Calculated properties

When trigonal Al2GaYN4 (P3m1, no. 156) is calculated with LDA, the calculated smallest valence-to-conduction band gap at the same k-point is 2.468 eV. When monoclinic GaIn5P6 (Pm, no. 6) is calculated with PBE, the D_calc is 4.519 g/cm3, the average nearest-neighbor distance is 2.511 Å, the lattice parameter along the a axis is 7.202 Å, the lattice constant b is 4.157 Å, the c-axis lattice parameter is 10.18 Å and the β (conventional cell) is 90.04 °. We ran PBEsol on monoclinic HgCdMg3SSe4 (Pm, no. 6) ((001) biaxial strain, ε = +1.2%) and found that its maximum first-shell Cd–neighbour separation r_max is 2.646 Å and its strain perpendicular to the (001) plane is -1.072 %. When trigonal NiIrCoSi6 (P3m1, no. 156) is calculated with MACE-MPA-0 (machine-learned potential), the elastic stiffness coefficient c44 is 47.03 GPa, the Hill-averaged Poisson ratio is 0.383, the polycrystalline longitudinal elastic wave velocity v_l is 6.089 km/s, the isotropic aggregate V_S is 2.654 km/s and the Debye temperature derived from elastic moduli is 370.3 K. When tetragonal SmSbTe (P4/nmm, no. 129) ((110) biaxial strain, ε = +1%) is calculated with PBE, the density of electronic states g(E) within roughly 0.2 eV on either side of the Fermi level is 2.493 states/eV per atom, the spin polarization ratio near the Fermi energy is 78.54 %, the largest on-site spin moment is 5.333 μ_B, the energy difference ΔE with respect to the unstrained lattice is 1.699 meV per atom and the average in-plane stress (tensile positive) is 0.956 GPa. We ran PBEsol on YScTa2O8 (P2) (-1.6% biaxial strain in the (001) plane) and found that its maximum first-shell Ta–neighbour separation r_max is 2.176 Å and its strain perpendicular to the (001) plane is 1.039 %. When a 2D slab of FeI2 is calculated with r2SCAN, the density of electronic states g(E) within roughly 0.2 eV on either side of the Fermi level is 0.959 states/eV per atom, the spin polarization ratio near the Fermi energy is -100 %, the average in-plane Young's modulus of the sheet is 55.68 N/m and the largest on-site spin moment is 3.519 μ_B. In the lab, As (R-3m) shows a highest zone-centre phonon of 256 cm⁻¹ (at room temperature, by Raman spectroscopy, on a single crystal). When rhombohedral As (+2.4% [1-100] uniaxial strain, lateral dimensions fixed) is calculated with PBE+D3(BJ) (remark: without LO-TO splitting), the highest Γ-point phonon frequency is 233 1/cm. When hexagonal TlInCo4 (P-6m2, no. 187) (pressurized to 2 GPa) is calculated with LDA, the relative volume variation is -1.098 %. When orthorhombic Ni3PdSi4 (Amm2, no. 38) is calculated with PBEsol, the heat of formation is -0.54 eV/atom. When monoclinic RuZrGe2Si2 (C2, no. 5) (-2% uniaxial deformation along [010]) is calculated with MACE-MPA-0 (machine-learned potential), the volume per atom is 15.5 Å^3/atom. We ran r2SCAN on monoclinic ordered TiGe0.5Si1.5 (C2, no. 5) and found that its volume per atom is 14.4 Å^3/atom. We ran LDA on monoclinic CuAsCl4 (C2/m, no. 12) and found that its volume per atom is 21.1 Å^3/atom. When hexagonal AgPt (P63/mmc, no. 194) (cell parameters taken from CoAg) is calculated with PBEsol, the calculated E_g is 0.00 eV. We ran r2SCAN on Fe3CoNi8 (P2/m) (+0.75% uniaxial strain along [001]) and found that its density of electronic states g(E) within roughly 0.4 eV on either side of the Fermi level is 0.561 states/eV per atom, its spin polarization ratio near the Fermi energy is -47.75 % and its largest on-site spin moment is 3.201 μ_B. When cubic In4ZnMgO8 (F-43m, no. 216) is calculated with PBEsol, the calculated E_g is 1.54 eV. When orthorhombic ordered Zr0.5Ti0.5Si (Pmmm, no. 47) is calculated with r2SCAN, the density of electronic states g(E) within roughly 0.2 eV on either side of the Fermi level is 0.460 states/eV per atom and the mean Fermi speed is 4.918 10⁵ m/s. Experiment gives TiO2 (I41/amd) a band gap of 3.2 eV (anatase, bulk value). When anatase (TiO2) is calculated with r²SCAN+rVV10, the calculated E_g is 2.52 eV. We ran PBEsol on monoclinic AlScO3 (C2/m, no. 12) ((001) biaxial strain, ε = -1.5%) and found that its hole effective mass m_h* harmonically averaged over directions is 2.012 m_e. We ran PBE on trigonal ZnPb2S3 (P3m1, no. 156) and found that its calculated smallest valence-to-conduction band gap at the same k-point is 1.603 eV. We ran MS2 on rhombohedral VLiF3 (R-3, no. 148) and found that its largest on-site spin moment is 2.411 μ_B. We ran PBE0 on GeSi3 (R3m) (+2.4% biaxial strain in the (0001) plane, other dimensions held) and found that its calculated smallest valence-to-conduction band gap at the same k-point is 1.939 eV. We ran PBE+U on NaTi2Cr6O13 (R-3) and found that its largest on-site spin moment is 3.100 μ_B. We ran PBE on tetragonal NbLuO4 (P-4m2, no. 115) and found that its D_calc is 8.001 g/cm3, its average nearest-neighbor distance is 2.071 Å, its lattice parameter along the a axis is 3.566 Å, its c-axis lattice parameter is 5.415 Å and its average distance from the Lu site to its 4 nearest neighbors is 2.141 Å.